Calculated properties

With DFT-HSE06, we obtain for monoclinic AuGeBi (C2) a calculated band-gap energy of 0.00 eV.
With r2SCAN+rVV10, we obtain for orthorhombic TaPdTe<sub>5</sub> (tantalum palladium telluride) (Cmcm) (remark: metallic, and in good metals electrons carry most of the heat) a Pugh's ductility index (B/G) of 1.98, a compressional wave velocity of 2.72 km/s, a transverse wave speed c<sub>T</sub> of 1.50 km/s, a v<sub>m</sub> of 1.67 km/s, a Debye temperature T<sub>D</sub> of 163 K and a minimum lattice thermal conductivity κ<sub>min</sub> of 0.34 W/(m K). In the lab, it shows a Debye temperature of 161.4 K (layered orthorhombic, calorimetric, specific heat).
With r2SCAN + spin-orbit coupling, we obtain for orthorhombic Cs<sub>3</sub>YSb<sub>2</sub> (cesium yttrium antimonide) (Ibam) a SOC-induced valence-band spin splitting of 0.00 meV, a spin-splitting coefficient α<sub>VB</sub> of 0.00 eV Å, a spin splitting Δ<sub>CB</sub> of 0.00 meV and a conduction-band spin-splitting constant α of 0.00 eV Å.
Calculations on orthorhombic LiVO<sub>2</sub>(TeO<sub>3</sub>) (P2<sub>1</sub>2<sub>1</sub>2<sub>1</sub>) with r2SCAN shifted to the HSE06 gap yield a refractive index in the long-wavelength limit of 2.13, an electronic contribution to the dielectric constant of 4.53, a refractive index at a wavelength of 589 nm of 2.21, a static electronic birefringence of 0.130, a Δn at 589 nm of 0.149 and a constringence of 19.
With DFT-r2SCAN, we obtain for hexagonal intermetallic Zr<sub>2</sub>Co<sub>3</sub>Ga (P6<sub>3</sub>/mmc) a largest sphere-integrated spin magnetic moment of 1.57 μ_B.
With DFT-r2SCAN, we obtain for tetragonal intermetallic Sc<sub>5</sub>AgGa<sub>4</sub> (P4/mmm) a number of electrons in occupied 4p states per Ga atom of 2.4 and an occupied Ga 4p band centre relative to E<sub>F</sub> of -2.70 eV.
Calculations on Cu2Au2Sn (P4/mbm) with DFT-r2SCAN yield a CIELAB lightness L* of 87, an a* of 1, a b* (CIELAB color) of 6 and a chroma in the CIE L*a*b* colour space of 6.
Calculations on Na2TlAcBr6 (R3) with r2SCAN+rVV10 yield a conduction-band effective mass parallel to the ab plane of 1.7 m0 and an effective mass of electrons along the crystallographic c axis of 1.9 m0.
Calculations on monoclinic Y<sub>2</sub>ScZr<sub>3</sub>N<sub>6</sub> (yttrium scandium zirconium nitride) (C2/m) with DFT-r2SCAN yield a number of electrons in occupied 2p states per N atom of 4.2 and an occupied N 2p band centre relative to E<sub>F</sub> of -4.51 eV.
With DFT-r2SCAN, we obtain for monoclinic intermetallic RhPt<sub>3</sub>Sn<sub>4</sub> (P2/m) a volume-normalized absorption cross section of a small nanosphere in water (400–700 nm) of 18 μm²/μm³ and a volume-normalized absorption cross section of a small nanosphere in water (700–1350 nm) of 7.2 μm²/μm³.
Calculations on trigonal intermetallic BaSr<sub>2</sub>Bi<sub>2</sub> (P-3m1) with r2SCAN+rVV10 yield a NN Sr–Bi separation of 3.33 Å and a NN Ba–Bi separation of 3.72 Å.
Calculations on tetragonal intermetallic Ti<sub>3</sub>Co<sub>4</sub>Sn (P4/mmm) with DFT-r2SCAN yield a saturation magnetization of 0.42 T and a P(E<sub>F</sub>) of 92 %.
With DFT-r2SCAN, we obtain for monoclinic Ba<sub>2</sub>SrY<sub>2</sub>Cu<sub>2</sub>PtO<sub>10</sub> (C2/m) a Pugh's ductility index (B/G) of 2.16, a compressional wave velocity of 5.26 km/s, a transverse wave speed c<sub>T</sub> of 2.82 km/s, a v<sub>m</sub> of 3.14 km/s, a Debye temperature T<sub>D</sub> of 388 K and a minimum lattice thermal conductivity κ<sub>min</sub> of 1.0 W/(m K).
With r2SCAN+U, we obtain for RbIn2PuBr6 (R3) an E above hull of 37 meV per atom and a crystal density of 4.24 g/cc.
Calculations on rhombohedral intermetallic Ag<sub>5</sub>Zn (R-3c) with DFT-r2SCAN yield an imaginary dielectric function ε<sub>2</sub> (interband only) at 3 eV of 1.9 and an imaginary dielectric function ε<sub>2</sub> (interband only) at 5 eV of 3.8.
Calculations on Na3PdSc3O8 (R-3m) with DFT-r2SCAN yield a NN Pd–O separation of 2.04 Å, a NN Sc–O separation of 2.10 Å and a NN Na–O separation of 2.41 Å.